First-principles data

TPSS gives In$_{4}$NAs$_{3}$ (Pmm2) (biaxially strained by +2% in the (010) plane) a calculated band gap of 0.00 eV.
PET-MAD-S 1.6 (machine-learned potential) gives SnSi$_{7}$ (P3m1) (biaxially strained by +2% in the (0001) plane, cell otherwise fixed) a strain energy of 10.06 meV atom⁻¹ and a mean in-plane stress (negative in compression) of 3.555 GPa.
DFT (r2SCAN) gives Ga$_{2}$Sc$_{2}$As$_{3}$N (I4/mmm) a mean density of states in a window of roughly ±0.2 eV centred on E$_{F}$ of 0.159 states/eV per atom.
PET-OMat-S (machine-learned potential) predicts that GeSi$_{2}$ (Imma) (at a pressure of 4.5 GPa) has a lowest q = 0 optical phonon frequency ν$_{opt}$ (minus sign if imaginary) of 96.89 cm-1.
DFT (r2SCAN) gives AlScAg$_{2}$O$_{4}$ (P-3m1) a calculated band gap of 2.00 eV.
PBE0@PBE predicts that La$_{2}$ZnP$_{2}$Te (P-6m2) (biaxially strained by +1.5% in the (0001) plane, cell otherwise fixed) has a calculated direct gap E$_{g}$,dir of 3.202 eV.
DFT-PBEsol predicts that Ti3Mo3Ga4 (Amm2) has an a of 3.380 Å, a unit-cell edge length b of 9.492 Å, a cell parameter along the c axis of 9.478 Å, a calculated density of 7.758 g/cm³ and a mean nearest-neighbour (NN) spacing of 2.513 Å.
PBE+D3(BJ) gives H$_{4}$ScNF$_{4}$ (I4/mcm) an atomic volume of 10.2 Å³/atom. In experiments on H4ScNF4 (Pnma), the volume is 10.73 Å³/atom (93 K, diffraction).
DFT-PBEsol gives Zn$_{3}$Mn (P6$_{3}$/mmc) (-1% [1-100] uniaxial strain) a strain averaged over the two transverse directions of 0.330 %.
GFN1-xTB (tight binding) predicts that GaAs (P6$_{3}$/mmc) (with the lattice vectors of AlAs) (remark: doubtful: it relaxed to a cell whose proportions differ from the given one's by over 8%; without LO-TO splitting) has a top zone-centre optical mode of 189 cm-1. As measured, unstrained GaAs (F-43m) has a highest zone-centre phonon of 269 cm⁻¹ (far-infrared ellipsometry).
MACE-MPA-0 (machine-learned potential) predicts that Ti$_{2}$SrSnO$_{6}$ (P4/mmm) has a Hill-averaged shear modulus G$_{H}$ of 91.85 GPa, a Hill Young's modulus E$_{H}$ of 235.4 GPa, an elastic modulus C$_{11}$ of 303.9 GPa, an elastic modulus C$_{12}$ of 113.7 GPa, an elastic modulus C$_{13}$ of 115.3 GPa and an elastic modulus C$_{33}$ of 317.9 GPa.
rev-vdW-DF2 gives Ru2GeSi (P21) (+1% biaxial strain in the (001) plane) (remark: doubtful: the gap is so narrow that the bands may be crossed or inverted) a calculated direct gap E$_{g}$,dir of 0.275 eV. Measurements on unstrained RuSi0.5Ge0.5 (alloy, P213) find a band gap of 0.2 eV (electrical transport).